Computed values

## Ta4Co6RhCu (Cm), at 3 GPa
r2SCAN meta-GGA results
magnetization M: 0.70 μB/atom

## monoclinic InSe (C2/m, #12)
DFT-LDA results
remark: doubtful: it includes the strain energy of another functional's geometry
structural energy difference relative to the P-6m2 form: 2.74 meV/atom

## GaInZn3O6 (R3m, #160), +3% uniaxial strain along [0001], other dimensions held
DFT (PBE) results
remark: doubtful: the differences between the cells may be largely numerical noise or rounding
effective mass of electrons: 0.16 m₀
observed: unstrained GaInZn3O6 (R-3m): electron mass 0.2 m_e (Seebeck coefficient against carrier density)

## ordered PbSe0.5Te0.5 (R-3m, #166)
PET-OMat-S (machine-learned potential) results
average volume per atom: 32.6 Å³/atom

## Ag4In2SnSb (Pmm2), at 1.5 GPa
MACE-MPA-0 (machine-learned potential) results
average volume per atom: 21.9 Å³/atom

## RuMnLaSi2 (I-4m2, #119), +3% uniaxial strain along [100]
DFT-LDA results
electronic DOS in a window of about ±0.2 eV centered on the Fermi energy: 0.761 states/eV per atom
spin polarization P close to the Fermi level: -31.37 %
maximum spin magnetic moment on a single atom: 2.190 Bohr magnetons

## WSTe (Pm, #6)
PBE+D3(BJ) results
average volume per atom: 20.9 Å³/atom

## WNbTa4CN5 (Pm, #6), +0.75% uniaxial strain along [010]
DFT (PBE) results
lattice constant a: 5.204 Å
length of lattice vector b: 2.935 Å
cell parameter along the c axis: 9.110 Å
crystallographic density D_x: 12.92 g/cm^3
nearest-neighbor distance averaged over all atoms: 2.078 Å
shortest W–neighbor distance in the first coordination shell: 2.012 Å

## ordered NaTa0.5Nb0.5O3 (P4/mmm, #123)
RPBE results
average volume per atom: 12.8 Å³/atom

## Ru3Pd (Pm-3m, #221)
DFT (PBEsol) results
lowest ω_opt(Γ) (< 0 if imaginary): 141.2 cm⁻¹

## Pb4Fe3Gd3 (I-43d, #220)
PBE+U results
ΔE_f: 0.04 eV/atom

## Y3NTe3 (P-62m, #189)
DFT (PBEsol) results
crystallographic density D_x: 5.795 g/cm^3
nearest-neighbor distance averaged over all atoms: 2.559 Å
lattice constant a: 7.402 Å
cell parameter along the c axis: 4.006 Å
mean radius of the first coordination shell around the yttrium site: 2.072 Å

## InGa4AlN6 (P3m1)
DFT (PBE) results
hole eff. mass (directional harmonic avg.): 0.556 m₀

## SrPdO2 (P4/mmm)
DFT (PBEsol) results
bulk modulus B_0: 122 GPa

## L10 CuNi (P4/mmm, #123), +3% biaxial strain in the (100) plane
DFT (PBE) results
average volume per atom: 11.7 Å³/atom

## Na2Mg2CS (P4mm)
r2SCAN meta-GGA results
effective mass of electrons: 0.21 m₀